DFT results

HfSnSe4 in P-3m1
functional: optB88-vdW
mean atomic volume: 26.5 Å^3/atom

ordered KCl₀.₅Br₀.₅ in R3̄m, no. 166, under biaxial strain of -3% in the (0001) plane
functional: BLYP
remark: without LO-TO splitting
highest phonon wavenumber at q = 0 (without LO–TO splitting): 144 1/cm

ordered Hf₀.₂Zr₀.₄Ti₀.₄N in R3m, no. 160, under biaxial strain of -0.75% in the (0001) plane
functional: LAK
density of states within about 0.2 eV of the Fermi energy: 0.349 states/eV per atom

tetragonal SrSnO₃ in I4/mcm, no. 140
functional: HSEsol
calculated band gap: 2.97 eV
experimental value: SrSnO3 (orthorhombic perovskite, Pnma): band gap 4.27 eV (indirect)

PbIrAs2 in R3m, at 4 GPa
functional: PBEsol
remark: doubtful
lattice constant c: 22.96 Å

Ba₂Ta₂O₇ in Fd3̄m, no. 227
functional: PBEsol
calculated direct gap Eg,dir: 0.927 eV

ordered Sb₀.₅P₀.₅AsAl in Imm2, no. 44
functional: PBE
mean atomic volume: 25.9 Å^3/atom

CsCl-type FeRh
functional: optB88-vdW
density of states within about 0.2 eV of the Fermi energy: 1.157 states/eV per atom
average Fermi velocity: 2.943 10⁵ m/s
DOS spin polarization near EF: -79.75 %
maximum spin magnetic moment on a single atom: 3.100 μ_B
experimental value: ordered moment 3.3 μB (for Fe, neutron diffraction)